TiHfO4 (titanium hafnium oxide) [Pmma] / TPSS (remark: doubtful: it includes the strain energy of another functional's geometry) / formation energy from the elements -3.1 eV atom⁻¹ [measured: TiHfO4 (orthorhombic alpha-PbO2 type, disordered, Pbcn): formation enthalpy = -2034 kJ/mol, or -3.513 eV/atom (powder, 298 K, oxide-melt solution calorimetry with tabulated oxide enthalpies)]
Mg4ZrTiO8 (magnesium zirconium titanium oxide) [C2/m] / WC (remark: doubtful: it includes the strain energy of another functional's geometry) / formation energy from the elements -3.1 eV atom⁻¹
HfCrCSi [R3m] / DFT (LDA) (remark: doubtful: it includes the strain energy of another functional's geometry) / formation energy from the elements -0.4 eV atom⁻¹
Cd4HgS5 (cadmium mercury sulfide) [P3m1] / DFT-PBE (remark: doubtful: it includes the strain energy of another functional's geometry) / formation energy from the elements -0.6 eV atom⁻¹
Fe2Ni2SiP [Pmc2_1] / DFT-PBE / formation energy from the elements -0.5 eV atom⁻¹
ZrSnSi2O8 [Pm] / DFT-PBEsol / formation energy from the elements -2.6 eV atom⁻¹
W2TeO9 [Cmmm] / DFT-PBEsol (remark: doubtful: it includes the strain energy of another functional's geometry) / formation energy from the elements -1.7 eV atom⁻¹
Ba3PbS4 [Pm-3m] / MACE-MPA-0 (machine-learned potential) / formation energy from the elements -1.7 eV atom⁻¹
Zn3GaPAs2 [P-6m2] / PET-OMAD-S (machine-learned potential) / formation energy from the elements 0.0 eV atom⁻¹
Na2TaNbO6 (sodium tantalum niobium oxide) [P4/mmm] / SevenNet-0 (machine-learned potential) / formation energy from the elements -2.5 eV atom⁻¹
SiSnO4 [Cmmm] / r2SCAN+D3(BJ) / formation energy from the elements -2.3 eV atom⁻¹
RbCsAu6S4 [Cm] / DFT-PBE / formation energy from the elements -0.3 eV atom⁻¹